DFT results

In the lab, SrO (Fm-3m) shows a volume of 14.99 Å³/atom (diffraction). When rock-salt strontia is calculated with PBEsol, the average volume per atom is 16.8 A^3/atom. Experimentally, BeSe (sphalerite, F-43m) at ambient pressure has a = 5.139 Å (298 K) and a density of 4.315 g/cm³. We ran PBEsol on zinc-blende beryllium selenide (under 5 GPa pressure) and found that its length of lattice vector a is 5.034 Å, its density is 4.581 g/cc, its average nearest-neighbor distance ⟨dNN⟩ is 2.180 Å, its distance from selenium to the closest atom in its first coordination shell is 2.180 Å, its longest center-to-vertex distance in the Se coordination polyhedron is 2.180 Å and its ΔV/V0 is -5.451 %. When tetragonal HfZr2C3 (I4/mmm) is calculated with PBE, the DOS near EF (about ±0.2 eV) is 0.140 states/eV per atom. When TiIn3N4 (Pm-3m) is calculated with PBE (remark: doubtful: it includes the strain energy of another functional's geometry), the alloy formation enthalpy from the Fm-3m parent compounds TiN and InN is 231.0 meV per atom. Experiment gives Ga2O3 (R-3c) at ambient pressure a bulk modulus of 220 GPa (powder, synchrotron X-ray diffraction in a diamond-anvil cell). We ran PBEsol on alpha-Ga2O3 (R-3c) (at 12 GPa) and found that its bulk modulus B0 is 271 GPa. We ran PET-OMat-S (machine-learned potential) on trigonal Ag2CuAl (P3m1) (remark: without LO-TO splitting) and found that its highest optical phonon frequency at Γ is 288 cm-1. As measured, LiAlO2 (γ, P41212) has a formation enthalpy of -1188.7 kJ/mol (298.15 K, solution calorimetry). We ran MACE-MPA-0 (machine-learned potential) on LiAlO2 (I41/amd) and found that its formation energy is -2.81 eV atom⁻¹. Experimentally, AlAs (F-43m) has a volume of 22.67 Å³/atom (diffraction). We ran revTPSS on aluminium arsenide and found that its average volume per atom is 23.0 A^3/atom.